Calculated properties

When CGe8Sn in Cm, no. 8 is calculated with mBEEF, the average DOS within approximately ±0.4 eV of the Fermi level is 0.075 states/eV per atom.

We ran TM on a neutral Zn vacancy (site 5 of 6) in ScNi2Zn10 in P-1 (26-atom cell) and found that its average DOS within approximately ±0.4 eV of the Fermi level is 0.438 states/eV per atom.

We ran DFT-r2SCAN on a B-for-N substitution (next to 3 Mo and 3 V) in Mo5N8V3 in P-3m1, no. 164 (1-in-16 replacement) and found that its average DOS within approximately ±0.4 eV of the Fermi level is 0.454 states/eV per atom.

When a neutral Pd interstitial in Pd3S8 in R-3 (33-atom cell) is calculated with DFT-PBEsol, the average DOS within approximately ±0.4 eV of the Fermi level is 0.530 states/eV per atom.

We ran DFT-PBEsol on a Zn-for-Ga substitution in lacunar spinel GaMo4Se8 (1-in-4 replacement) and found that its average DOS within approximately ±0.4 eV of the Fermi level is 0.542 states/eV per atom, its DOS spin polarization near E_F is -10.05 %, its total magnetic moment per cell is 4.276 μB and its largest single-site spin moment (m_max) is 0.207 μB.

When a neutral Hf vacancy in HfZr2MoN4 in P3m1 (32-atom cell) is calculated with DFT-r2SCAN, the average DOS within approximately ±0.4 eV of the Fermi level is 0.412 states/eV per atom.

When a neutral La-on-Al antisite (5-fold site) in Al3La2Pt4Si in P-4m2, no. 115 (30-atom supercell) is calculated with DFT-PBEsol, the average DOS within approximately ±0.4 eV of the Fermi level is 0.547 states/eV per atom.

When Sr7Bi3O2 in I4/mmm is calculated with r²SCAN+D4 (remark: doubtful), the average DOS within approximately ±0.4 eV of the Fermi level is 0.423 states/eV per atom.

When Y166 in P6/mmm, no. 191 is calculated with DFT-PBEsol, the average DOS within approximately ±0.4 eV of the Fermi level is 0.592 states/eV per atom, the DOS spin polarization near E_F is -9.89 % and the largest single-site spin moment (m_max) is 2.278 μB. In the lab, it shows an ordered moment of 1.95 μB (single crystal, for Mn, 1.5 K, single-crystal neutron diffraction).

We ran vdW-DF-C09 on an Au-for-Zn substitution in CLaZn in C2/m, no. 12 (1-in-8 replacement) and found that its average DOS within approximately ±0.4 eV of the Fermi level is 0.690 states/eV per atom.

When a neutral Sn vacancy in SnGe3 in Cmcm (32-atom cell) is calculated with rSCAN, the average DOS within approximately ±0.4 eV of the Fermi level is 0.154 states/eV per atom.

We ran AM05 on a neutral Ge vacancy in Sr3NiAl3Ge2 in P31m (27-atom cell) and found that its average DOS within approximately ±0.4 eV of the Fermi level is 0.445 states/eV per atom.

When Pt3SSe4Te in P3m1, no. 156 is calculated with rev-vdW-DF2, the average DOS within approximately ±0.4 eV of the Fermi level is 0.265 states/eV per atom.

We ran DFT-PBEsol on an Al-for-Co substitution (next to 6 Co and 6 Ni) in Co5Ni3 in I-4m2, no. 119 (1-in-20 replacement) and found that its average DOS within approximately ±0.4 eV of the Fermi level is 1.085 states/eV per atom, its DOS spin polarization near E_F is -62.43 %, its total magnetic moment per cell is 37.45 μB and its largest single-site spin moment (m_max) is 1.725 μB.

We ran DFT-HSE06 on a neutral Ir-on-Sc antisite (site 2 of 3) in Ir6Sc5Sn in C2/m, no. 12 (24-atom supercell) and found that its average DOS within approximately ±0.4 eV of the Fermi level is 0.324 states/eV per atom.

When a neutral Hf-on-Cu antisite in CuHf4Zn3 in P4/mmm, no. 123 (32-atom supercell) is calculated with DFT-PBEsol, the average DOS within approximately ±0.4 eV of the Fermi level is 0.752 states/eV per atom.

We ran DFT-r2SCAN on a neutral C interstitial in Zr2TiN in Immm (36-atom cell) and found that its average DOS within approximately ±0.4 eV of the Fermi level is 0.636 states/eV per atom.

We ran r²SCAN+SOC on an In-for-Mg substitution (site 2 of 2) in Mg2PtSr in R3m, no. 160 (6.25% In doping) and found that its average DOS within approximately ±0.4 eV of the Fermi level is 0.522 states/eV per atom.

We ran DFT-HSE06 on Mo substituting for V (site 3 of 3) in Ta4V3Rh in P4/mmm (1 in 12) and found that its average DOS within approximately ±0.4 eV of the Fermi level is 0.796 states/eV per atom.

When Mo4Se10Ta in P1, no. 1 is calculated with MS1, the average DOS within approximately ±0.4 eV of the Fermi level is 0.336 states/eV per atom.

When Hg substituting for Zn in PtAu2Zn in P4mm (1 in 8) is calculated with r²SCAN+SOC, the average DOS within approximately ±0.4 eV of the Fermi level is 0.304 states/eV per atom.

We ran WC on L12 trinickel silicide and found that its average DOS within approximately ±0.4 eV of the Fermi level is 0.625 states/eV per atom.

We ran TM on MgPt5Sn in P4/mmm and found that its average DOS within approximately ±0.4 eV of the Fermi level is 0.637 states/eV per atom.

We ran HISS on neutral C in an interstitial position in Al3CoSc3Sn2 in P31m, no. 157 (27-atom supercell) and found that its average DOS within approximately ±0.4 eV of the Fermi level is 0.287 states/eV per atom.